Simulation summary

Within r2SCANh, orthorhombic Ruddlesden–Popper Ni3La4O10 (space group Cmce) is found to have a Ni spin moment of 1.41 μB. Heusler SnMnNi2 (space group Fm-3m) was studied in r²SCAN, where its Ni spin moment equals 0.29 μB and its Mn spin moment equals 3.84 μB. trirutile Ta2NiO6 was studied in DFT-LDA, where its Ni spin moment equals 1.45 μB. When it is measured, the ordered moment is 1.93 μB (tri-rutile, for Ni, 2 K, neutron powder diffraction). cubic NiS2 was studied in vdW-DF-cx, where its Ni spin moment equals 0.41 μB. In the lab, it shows an ordered moment of 1.205 μB (for Ni, 1.5 K, time-of-flight neutron powder diffraction). CdCl2-type NiI2 (space group R-3m) was studied in HSE, where its Ni spin moment equals 1.55 μB. Measurements on NiI2 (R-3m) find an ordered moment of 1.6 μB (for Ni, at 4.2 K). Within HSE06+D3, InTiNi2 (space group Fm-3m) is found to have a Ni spin moment of 0.19 μB and a Ti spin moment of 0.23 μB. Within RPBE, inverse spinel Fe2NiO4 (space group Imma) is found to have a Ni spin moment of 1.43 μB and a Fe spin moment of 3.62 μB. As measured, Fe2NiO4 (inverse spinel, Fd-3m) has an ordered moment of 2.22 μB (for Ni, neutron diffraction) and an ordered moment of 4.86 μB (for Fe, tetrahedral A site, neutron diffraction). Within vdW-DF3-opt2, CaCu5-type LaNi5 (space group P6/mmm) is found to have a Ni spin moment of 0.34 μB.